Computed values

1. Ba2PdPH (P21/m), (010) slab, film 8.8 angstroms in thickness: EV93 computed band gap 0.88 eV
2. B11 TiAg, (101) slab, film 10.8 angstroms in thickness: HSE06 hybrid DFT computed band gap 0.00 eV
3. Cd4HgTe5 (Cm), (010) slab, film 9.2 angstroms in thickness: HSE06 hybrid DFT computed band gap 1.95 eV [experimental value: bulk Cd4HgTe5 (alloy, F-43m): band gap 1.05 eV (300 K, optical transmission)]
4. VNbO4 (Pbcn), (010) slab, film 5.7 angstroms in thickness: HSE06 hybrid DFT computed band gap 1.74 eV